Formula, Space group, Case, Method, Remark, Result, measured
ordered Y3Sc0.5In0.5N4, "P2/m, #10", -, SOGGA11-X, -, theoretical smallest direct gap 3.178 eV; median energy of the optical transitions 8.441 eV, -
A15 niobium stannide, -, -, r2SCAN meta-GGA, -, volume 19 Å³/atom, volume = 18.42 Å³/atom (diffraction)
Eu2H3I, "P-3m1, #164", -, PBEsol+U, -, net magnetic moment 2.3 μB/atom, -
Br2I2Li2Zn, "P1, #1", -, r2SCAN meta-GGA, -, volume 31 Å³/atom, -
CdO6Sc2Si, "R3, #146", constrained to the CdIn2SiO6 lattice, r2SCAN meta-GGA, doubtful: the result may have an error that comes from the set-up or the analysis, mean distance from the Sc site to its first shell of neighbours 2.151 Å, -
ordered Ga0.25In0.25Al0.5N, "C2/m, #12", uniaxial strain ε = +1.5% along [001], CAM-B3LYP, -, theoretical smallest direct gap 6.535 eV, -
L21 Au2InMn, -, -, DFT (PBEsol), -, density 13.53 g/cm³; mean distance to the nearest neighbour 2.822 Å; lattice constant a 6.516 Å; mean distance from the In site to its 8 nearest neighbours 2.822 Å, "a = 6.644 Å (L21, 298 K)"
TiMoRu2, P4/mmm, -, TPSS, -, mean Fermi velocity 4.320 10⁵ m/s, -
KN2Sb, "Fd-3m, #227", -, PET-OMAD-S (machine-learned potential), -, lowest optical phonon at the zone centre (negative if imaginary) -266.6 cm⁻¹, -
Hg2Pb3Te5, "R-3m, #166", -, DFT (PBEsol), -, volume 31 Å³/atom, -
BaPb3Pd, "I4mm, #107", -, vdW-DF-C09, -, volume 30 Å³/atom, -
CuSn2As3, Cc, -, DFT (PBEsol), -, volume 25 Å³/atom, -
Co3Mn2Si, "P63/mmc, #194", -, PET-OMat-S (machine-learned potential), -, bulk modulus 128 GPa, -
ordered HfSe0.75Te1.25, -, nanosheet, rev-vdW-DF2, -, density of states within about 0.2 eV of the Fermi level 0.201 states/eV per atom, -
ScO2, C2/m, -, r2SCAN meta-GGA, -, formation energy -3.2 eV/atom, -
O2SeY4, "R-3m, #166", -, MACE-MPA-0 (machine-learned potential), without LO-TO splitting, highest zone-center phonon frequency 273 cm-1, -